Ru2PtNi (P-6m2) was studied in LDA, where its volume equals 12.9 Å³ per atom.
Within TPSS, wurtzite CdTe (P63mc) is found to have a calculated smallest direct gap of 1.042 eV. In the lab, CdTe (P63mc) shows a band gap of 1.47 eV (film, UV-Vis absorption).
Within LAK, BiMn2VO7 (Cm) is found to have a mean electron mass of 1.08 electron masses.
Within PBEsol, CoPt2NiSi4 (Pm) is found to have an energy of formation of -0.70 eV per atom.
Within WC, Pb2ZrSnO6 (P4/mmm) (P = 16 GPa) is found to have a calculated smallest direct gap of 2.398 eV.
Within PBE+D3(BJ), Al2SeS (P-6m2) (same cell size and shape as Ga2SeS) is found to have a mean distance to the nearest neighbour of 2.392 Å and a mean distance from the Al site to its 4 nearest neighbours of 2.433 Å.
KNaCl2 (R-3m) was studied in PBE, where its energy of formation equals -1.90 eV per atom.
Within LDA, VNiSi (F-43m) is found to have a net moment of 0.26 μB per atom.
Within WC, Ag2PbO2 (C2/c) (uniaxially strained by -3% along [100], zero transverse strain) is found to have a mean electron mass of 0.42 electron masses.
Within PBE+SOC, fluorite-type PtSn2 (biaxially strained by -2.4% in the (001) plane, cell otherwise fixed) is found to have a calculated band gap of 0.00 eV.
Within HSE06@PBE, a sheet of Sn2GeMgO4 is found to have a calculated band gap of 3.32 eV.
Within PBE, Ge3Si5C4 (P3m1) (P = 4.5 GPa) (remark: doubtful: the k-mesh, or the interpolation on it, may be too coarse) is found to have a volume of 14.2 Å³ per atom.
HfTi3Se8 (P-43m) was studied in PET-OMAD-S (machine-learned potential) (remark: without LO-TO splitting), where its top optical phonon equals 246 cm⁻¹.
monoclinic Na2CO3 was studied in PBEsol, where its lowest optical phonon at the zone centre (negative if imaginary) equals -72.25 cm⁻¹, its mean electronic relative permittivity equals 2.376 and its long-wavelength refractive index (mean over directions) equals 1.542. Experimentally, it has a refractive index of 1.535 (powder).
Within MACE-MPA-0 (machine-learned potential), WMoO6 (P4/mmm) is found to have a shear modulus (Hill average) of 111.2 GPa, a Young's modulus (Hill average) of 281.6 GPa, an elastic constant C11 of 518.8 GPa, an elastic constant C12 of 42.55 GPa, an elastic constant C13 of 40.72 GPa and an elastic constant C33 of 518.6 GPa.
Within SevenNet-l3i5 (machine-learned potential), Hf2Nb2CrC5 (R3m) is found to have a shear modulus (Hill average) of 150.6 GPa, a Young's modulus (Hill average) of 377.6 GPa, an elastic constant C11 of 454.5 GPa, an elastic constant C12 of 150.7 GPa, an elastic constant C13 of 172.3 GPa and an elastic constant C33 of 402.7 GPa.